crystal; space group; system; experiment; method; remark; result
ordered Ge₂.₅Si₂.₅C; Pm, No. 6; Ga substituting for Ge (Ga_Ge) (site 2 of 5), 1/20 substitution; -; GGA-PBE; doubtful: it includes the strain energy of another functional's geometry; energy of substitution 0.30 eV
BaSc2B2O7; R32; -; -; r²SCAN; -; cell volume per atom 17.7 A^3/atom
HfTiAs2Br2; Pm; -; -; HSEsol; -; theoretical direct band gap 1.669 eV
SnF₂; P2₁2₁2₁, No. 19; -; a = 4.989, b = 5.139, c = 8.478 Å (powder, diffraction, on the paper's own axes); DFT-LDA; doubtful; lattice parameter a 4.501 Å
ordered CoAl₀.₂₅Ga₀.₇₅; Im3̄m, No. 229; -; -; GGA-PBE; -; bulk modulus B_0 179 GPa
Fe5Ni; R-3m; (11-20) surface, 7.8 Å film; -; GGA-PBE; -; magnetic moment 2.34 Bohr magnetons per atom
elpasolite-type Cs₂AgInF₆ (110) surface; -; 9.6 Å thick film; -; HSE06@PBE; -; conduction band minimum below the vacuum level 3.44 eV
KFeS₂; C2/c, No. 15; Se substituting for S (Se_S), 1/16 substitution; -; GGA-PBE; doubtful; total magnetic moment per cell 0.000 Bohr magnetons
CsBaI₃ (010) surface; Pnma, No. 62; 10.5 Å thick film; -; PBEsol+D3(BJ); -; ionisation energy 5.82 eV
Ta₃NbN₄O₄; Cm, No. 8; -; -; MACE-MPA-0 (machine-learned potential); -; "modulus of rigidity (Hill average) 63.97 GPa; polycrystalline Young's modulus (Hill) 173.3 GPa; Poisson's ratio (Voigt–Reuss–Hill average) 0.355"
MgHf₂O₅; Cmcm, No. 63; -; -; HSE06@PBE; -; theoretical direct band gap 6.441 eV
InGaAl2P4; Cm; (010) surface, 5.9 Å film; -; HSE06@PBE; -; theoretical E_gap 1.19 eV